crystal & symmetry & system & expt. & method & remark & result \\
\hline
ReTeSe & F-43m & - & - & r²SCAN+rVV10 & - & lattice thermal conductivity in its best direction at 300 K by the Boltzmann equation in r2SCAN 10.71 W/(m K) \\
Mn6Li5O12 & P1 & - & - & r²SCAN+U & - & shear modulus 62 GPa; Young's modulus 155 GPa \\
MnGe2 & I4/mcm & - & - & r²SCAN+DMFT at 600 K with a fixed double counting, paramagnetic, with an assumed rate for phonons & - & resistivity at 600 K by DMFT 102 μΩ cm \\
SnGa4Sb2Te & I-42m & temperature: 900, carriers: electrons, doping: 19 & - & DFT (r2SCAN) & - & share of polar phonons in the pure crystal's scattering of electrons at 900 K 71 %; rate at which polar phonons scatter electrons in the pure crystal at 900 K 14.3 per ps; electrons' deformation potential 8.0 eV; electronic permittivity, as AMSET was given it 16.1; static permittivity, as AMSET was given it 18.1 \\
Cr2GaC & P63/mmc & - & - & G0W0 from r²SCAN & - & lifetime of electrons at 2 eV by G0W0 4.9 fs; inelastic mean free path of electrons at 2 eV by G0W0 0.9 nm; inelastic mean free path of electrons at 5 eV by G0W0 0.5 nm; lifetime of holes at 2 eV by G0W0 4.4 fs; inelastic mean free path of holes at 2 eV by G0W0 1.0 nm \\
Ag2CdGeTe3Se & Cm & - & - & r²SCAN+rVV10 & - & formation energy -0.2 eV per atom \\
Sn2Ba3 & P4/mbm & temperature: 300 & - & Boltzmann equation in r²SCAN & without scattering by electrons or spins; metallic, and in good metals electrons carry most of the heat; the lattice part leaves out scattering by electrons, so may be too high & mean lattice thermal conductivity in r2SCAN at 300 K 0.90 W/(m K); lattice thermal conductivity in its worst direction at 300 K by the Boltzmann equation in r2SCAN 0.87 W/(m K); ratio of the best direction's lattice thermal conductivity to the worst's at 300 K by the Boltzmann equation in r2SCAN 1.02 \\
Ni2BiBP2O10 & P21/m & - & Ni2BiBP2O10 (phase not stated): density 5.37 g/cm³ (single crystal, calculated from X-ray cell) & r²SCAN+U & - & density 5.39 g/cm³; energy above competing phases -6 meV/atom \\
La2SiP & Cmcm & - & - & hybrid DFT (HSE06) & - & theoretical band gap 0.0 eV \\
InAg6Li3 & P21/m & - & - & DFT (r2SCAN) & - & theoretical band gap 0.0 eV \\
orthorhombic lanthanum scandate & - & gap: HSE06, wavelength: 589, thickness: 500 & LaScO3 (Pnma): refractive index 2.11 (film, ellipsometry at 400 nm) & r²SCAN with independent particles and HSE06's gap, at long wavelengths & - & long-wave refractive index by independent particles 2.041; long-wave birefringence by independent particles 0.035 \\
clinokurchatovite (MgCaB2O5) & - & - & - & hybrid DFT (HSE06) & - & theoretical band gap 7.3 eV \\
SnLaO & P4/nmm & - & - & DFT (r2SCAN) & - & shear modulus 29 GPa; Young's modulus 76 GPa \\
gallium iodate & P63 & - & band gap 3.94 eV (powder, optical measurement) & hybrid DFT (HSE06) & - & theoretical least direct gap 4.96 eV; theoretical band gap with spin-orbit coupling 4.84 eV \\
FeBa2O4 & P21/c & - & - & Meep, on r²SCAN with the gap of HSE06 & - & wire-grid extinction ratio at 365 nm 1.6 dB; wire-grid transmittance at 365 nm 92 % \\
ZrGe2O6 & P-31m & temperature: 300 & - & hybrid DFT (HSE06) & - & lattice thermal conductivity in its best direction at 300 K by the Boltzmann equation in HSE06 17.65 W/(m K); mean lattice thermal conductivity with one isotope of each element at 300 K by the Boltzmann equation in HSE06 17.36 W/(m K); share of the heat-carrying phonons' scattering that is by four-phonon collisions at 300 K by the Boltzmann equation in HSE06 2.5 %; free path beyond which half of the heat is carried at 300 K by the Boltzmann equation in HSE06 53.3 nm; lattice thermal conductivity along a at 300 K by the Boltzmann equation in HSE06 17.65 W/(m K); lattice thermal conductivity along b at 300 K by the Boltzmann equation in HSE06 17.65 W/(m K) \\